DFT results

When TcPtO4 [No. 14] is calculated with AM05 (remark: doubtful: it includes the strain energy of another functional's geometry), the ΔEf is -1.01 eV atom⁻¹.
We ran MACE-MPA-0+D3(BJ) (machine-learned potential) on ScBiO4 [No. 13] and found that its ΔEf is -2.20 eV atom⁻¹.
When Co3CuAl [P2/m] is calculated with GGA-PBEsol, the ΔEf is 0.04 eV atom⁻¹.
When ScAl3Te6 [No. 146] is calculated with GGA-PBEsol, the ΔEf is -0.53 eV atom⁻¹.
We ran DFT-LDA on Au3InSb2 [I4/mmm] (remark: doubtful: it includes the strain energy of another functional's geometry) and found that its ΔEf is 0.03 eV atom⁻¹.
We ran MS2 on InAl4AsPSb3 [Cm] (remark: doubtful: it includes the strain energy of another functional's geometry) and found that its ΔEf is -0.32 eV atom⁻¹.
When CuSn2 [No. 225] is calculated with PET-OMAD-S (machine-learned potential), the ΔEf is -0.01 eV atom⁻¹.
We ran r2SCAN-L on SrB2C2 [No. 127] (remark: doubtful: it includes the strain energy of another functional's geometry) and found that its ΔEf is -0.40 eV atom⁻¹.
We ran HSE06 hybrid DFT on ordered CdSn2Se0.5S2.5 [No. 38] (remark: doubtful: it includes the strain energy of another functional's geometry) and found that its ΔEf is -0.41 eV atom⁻¹.
Experimentally, Bi2O2Se (I4/mmm) has a formation enthalpy of -438 kJ/mol (give or take 0.035, at 298 K, from decomposition pressures). We ran r2SCAN+D4 on Bi2O2Se [No. 15] and found that its ΔEf is -0.98 eV atom⁻¹.
When ordered In0.75Ga0.25Te0.5Se0.5 [No. 6] is calculated with PET-OMat-S+D3(BJ) (machine-learned potential), the ΔEf is -0.37 eV atom⁻¹.
When ScIn2Se4 [No. 166] is calculated with PET-OMat-S (machine-learned potential) (remark: doubtful: it includes the strain energy of another functional's geometry), the ΔEf is -0.86 eV atom⁻¹.
When Mg3Ni2PdGa3 [No. 174] is calculated with r2SCAN meta-GGA, the ΔEf is -0.38 eV atom⁻¹.
We ran PET-MAD-S 1.6 (machine-learned potential) on ordered Pb3Sn2S3Te0.5Se1.5 [No. 8] and found that its ΔEf is -0.56 eV atom⁻¹.
When Bi3AsS6 [No. 36] is calculated with HSE06 hybrid DFT, the ΔEf is -0.23 eV atom⁻¹.
When ZrCuGa [Pnma] is calculated with GAM (remark: doubtful: it includes the strain energy of another functional's geometry), the ΔEf is -0.43 eV atom⁻¹.
When Cs2HfCl5I [I4mm] is calculated with vdW-DF-cx, the ΔEf is -2.26 eV atom⁻¹.
When V6Mo [No. 148] is calculated with MACE-MPA-0 (machine-learned potential), the ΔEf is -0.04 eV atom⁻¹.
When TiTaVNbO8 [Pmm2] is calculated with r2SCAN meta-GGA (remark: doubtful: it includes the strain energy of another functional's geometry), the ΔEf is -2.80 eV atom⁻¹.
When ScZrZn2 [No. 225] is calculated with GGA-PBEsol, the ΔEf is -0.32 eV atom⁻¹.
When Hf2GaN [No. 160] is calculated with r2SCAN meta-GGA, the ΔEf is -1.19 eV atom⁻¹.
We ran SevenNet-l3i5 (machine-learned potential) on ordered AuAsSe0.75S0.25 [No. 1] (remark: doubtful: it includes the strain energy of another functional's geometry) and found that its ΔEf is -0.03 eV atom⁻¹.
When Ba2GeTe4 [No. 11] is calculated with PET-OMat-S (machine-learned potential), the ΔEf is -1.04 eV atom⁻¹.
We ran PET-MAD-S 1.6 (machine-learned potential) on NbVMo2 [No. 225] and found that its ΔEf is -0.06 eV atom⁻¹.